First-principles data

[r2SCAN+D4] Cl4Ta in C2/m, no. 12: enthalpy of formation = -1.62 eV/atom; vs measured: formation enthalpy = -705 kJ/mol (monoclinic, 298 K)
[AM05] D03 Fe3Si: volume per atom = 10.5 Å^3/atom; vs measured: volume = 11.34 Å³/atom (diffraction)
[PET-OMAD, harmonic, on a structure that the potential relaxed and DFT didn't] CGeV2 MAX phase (remark: without LO-TO splitting): highest optical phonon frequency at Γ = 698 cm^-1
[HSE06 hybrid DFT] fluorite-type F2Sr, single point on the r2SCAN geometry: computed bandgap energy = 9.00 eV
[DFT-LDA] inverse spinel Fe2NiO4 in Imma, no. 74 (remark: in the model cell's axes, which needn't be the real crystal's): elastic stiffness constant C11 = 336 GPa, elastic stiffness constant C12 = 181 GPa, elastic stiffness constant C13 = 188 GPa, elastic stiffness constant C33 = 308 GPa, elastic stiffness constant C44 = 71.9 GPa, elastic stiffness constant C66 = 59.0 GPa
[DFT (PBEsol)] NaCl-type LaN: volume per atom = 18.1 Å^3/atom; vs measured: volume = 18.50 Å³/atom (diffraction)
[HSE06+D3] La3LuSe6 in Pnnm, no. 58: enthalpy of formation = -2.32 eV/atom
[OFR2] CeCu2Si2 in I4/mmm: enthalpy of formation = -0.57 eV/atom